Simulation summary

Within DFT (r2SCAN), monoclinic ScHf3C4 (C2/m) is found to have a cell volume per atom of 12.5 Å^3/atom. Within r2SCAN+D4, monoclinic LiH2AsO4 (C2/c) is found to have a cell volume per atom of 8.3 Å^3/atom. When LiH2AsO4 (Pna21) is measured, the volume is 11.31 Å³/atom (diffraction). orthorhombic Ge8AsTe (Cmc21) was studied in r2SCAN+D4, where its cell volume per atom equals 25.1 Å^3/atom. monoclinic Pb2SnGeTe4 (Pm) was studied in r2SCAN+rVV10, where its cell volume per atom equals 31.9 Å^3/atom. LiTlBr4 (P21/c) was studied in r2SCAN+rVV10, where its cell volume per atom equals 29.5 Å^3/atom. tetragonal AlPS4 (P-42c) was studied in hybrid DFT (HSE06), where its cell volume per atom equals 28.9 Å^3/atom. Experiment gives AlPS4 (P222) a volume of 23.99 Å³/atom (diffraction). Within DFT (r2SCAN), orthorhombic Ti16O31 (Imm2) is found to have a cell volume per atom of 11.6 Å^3/atom. Within DFT (r2SCAN), cubic PtTlPb (F-43m) is found to have a cell volume per atom of 25.1 Å^3/atom. hexagonal Hf19C12Te5 (P-62m) was studied in DFT (r2SCAN), where its cell volume per atom equals 15.9 Å^3/atom. Within hybrid DFT (HSE06), trigonal Mg6Ga2O9 (P-31m) is found to have a cell volume per atom of 9.6 Å^3/atom. Within r2SCAN+rVV10, PdSiSe3 (C2/m) is found to have a cell volume per atom of 23.9 Å^3/atom. monoclinic SrLaAlO4 (C2/m) was studied in DFT (r2SCAN), where its cell volume per atom equals 12.7 Å^3/atom. tetragonal ThP2S6 (P42/m) was studied in r2SCAN+rVV10, where its cell volume per atom equals 26.1 Å^3/atom. rhombohedral MoO3 (R-3) was studied in r2SCAN+U, where its cell volume per atom equals 13.5 Å^3/atom. As measured, MoO3 (Pnma) has a volume of 12.69 Å³/atom (diffraction). Within DFT (r2SCAN), ScPtP (P63mc) is found to have a cell volume per atom of 16.9 Å^3/atom. Within optB86b-vdW, tetragonal SrBiCuO2S (P4/nmm) is found to have a cell volume per atom of 17.8 Å^3/atom.